Q: What does AM05 give for skutterudite cobalt triarsenide?
A: The E_f is -0.36 eV/atom.

As measured, SrCl2 (Fm-3m) has a formation enthalpy of -828.9 kJ/mol (cubic, 298 K).
Q: What does PET-MAD (a learned potential that was trained on r2SCAN), at its own relaxed structure and not DFT's give for fluorite-type strontium dichloride (space group Fm-3m, cubic)?
A: The E_f is -2.87 eV/atom.

Task: estimate the LDA result for InKS₂ (space group C2/c, monoclinic).
Answer: E_f -0.98 eV/atom

Experimentally, CrN (Fm-3m) has a formation enthalpy of -28.2 kcal/mol (rock salt (B1), 298 K).
Q: What does r2SCAN+D4 give for rock-salt chromium(III) nitride?
A: The E_f is -0.93 eV/atom.

Task: estimate the rVV10 result for Mo2BC (space group Cmcm).
Answer: E_f -0.19 eV/atom

When MnTe2 (Pa-3) is measured, the formation enthalpy is -30 kcal/mol (298 K).
Q: What does MS2 give for pyrite-type manganese ditelluride?
A: The E_f is -0.26 eV/atom.

Measurements on SbI3 (R-3) find a formation enthalpy of -100 kJ/mol (298 K).
Task: estimate the vdW-DF3-opt2 result for rhombohedral antimony(III) iodide (space group R-3, rhombohedral).
Answer: E_f -0.33 eV/atom

Q: What does SCAN give for Au₂Er (space group I4/mmm, tetragonal)?
A: The E_f is -1.08 eV/atom.

Q: What does revPBE+D3 give for CaTe2O5 (space group P21/c)?
A: The E_f is -1.60 eV/atom.

Experimentally, YAl3 (P63/mmc) has a formation enthalpy of -185.6 kJ/mol (Calvet calorimetry).
Q: What does vdW-DF2 give for D019 yttrium trialuminide (space group P6₃/mmc, hexagonal)?
A: The E_f is -0.46 eV/atom.

Task: estimate the B3LYP result for Cd₄I₃P₂ (space group Pbca, orthorhombic).
Answer: E_f -0.46 eV/atom

Q: What does PBEsol give for As₃Sn₄ (space group R-3m, rhombohedral)?
A: The E_f is -0.09 eV/atom.

Experimentally, GaP (F-43m) has a formation enthalpy of -102 kJ/mol (cubic).
Task: estimate the MACE-MPA-0 (a learned potential that was trained on PBE), at its own relaxed structure and not DFT's result for zinc-blende gallium monophosphide (space group F-43m, cubic).
Answer: E_f -0.43 eV/atom

Experiment gives MnAl2O4 (Fd-3m) a formation enthalpy of -2100 kJ/mol, or -3.1098 eV/atom (298 K).
Q: What does r2SCANh give for manganese(II) aluminate spinel (space group Fd-3m, cubic)?
A: The E_f is -3.00 eV/atom.

Task: estimate the rev-vdW-DF2 result for B1 yttrium monosulphide.
Answer: E_f -2.16 eV/atom

Task: estimate the RPBE result for Sn₂P₂S₆ (tin hexathiohypodiphosphate) (space group Pc, monoclinic) (remark: it relaxed far from the starting structure).
Answer: E_f -0.34 eV/atom

Experiment gives MgI2 (P-3m1) a formation enthalpy of -364 kJ/mol (298 K).
Task: estimate the PBE+D3 result for CdI2-type magnesium diiodide.
Answer: E_f -1.07 eV/atom

In experiments on LaH2 (Fm-3m), the formation enthalpy is -208 kJ/mol (298 K).
Q: What does MACE-MPA-0 (a learned potential that was trained on PBE), at its own relaxed structure and not DFT's give for fluorite-type lanthanum dihydride (space group Fm-3m, cubic)?
A: The E_f is -0.63 eV/atom.

In the lab, HgCl2 (Pnma) shows a formation enthalpy of -230.1 kJ/mol, or -0.7949 eV/atom (orthorhombic, 298 K).
Q: What does rev-vdW-DF2 give for HgCl2 (space group Pnma)?
A: The E_f is -0.73 eV/atom.

As measured, WOCl4 (I4) has a formation enthalpy of -671.1 kJ/mol (tetragonal, 298 K).
Q: What does PBEsol give for WOCl₄ (tungsten tetrachloride oxide) (space group I4, tetragonal)?
A: The E_f is -1.25 eV/atom.

Q: What does PBE give for CrAs (space group Pnma)?
A: The E_f is -0.20 eV/atom.

Task: estimate the revTPSS result for matlockite-type strontium chloride fluoride.
Answer: E_f -3.30 eV/atom

Task: estimate the r2SCAN result for L21 Pd₂SnTi.
Answer: E_f -0.61 eV/atom

When Mg3(PO4)2 (P21/c) is measured, the formation enthalpy is -3745.1 kJ/mol (farringtonite, 298.15 K).
Q: What does r2SCAN+rVV10 give for farringtonite Mg3(PO4)2 (space group P21/c)?
A: The E_f is -2.89 eV/atom.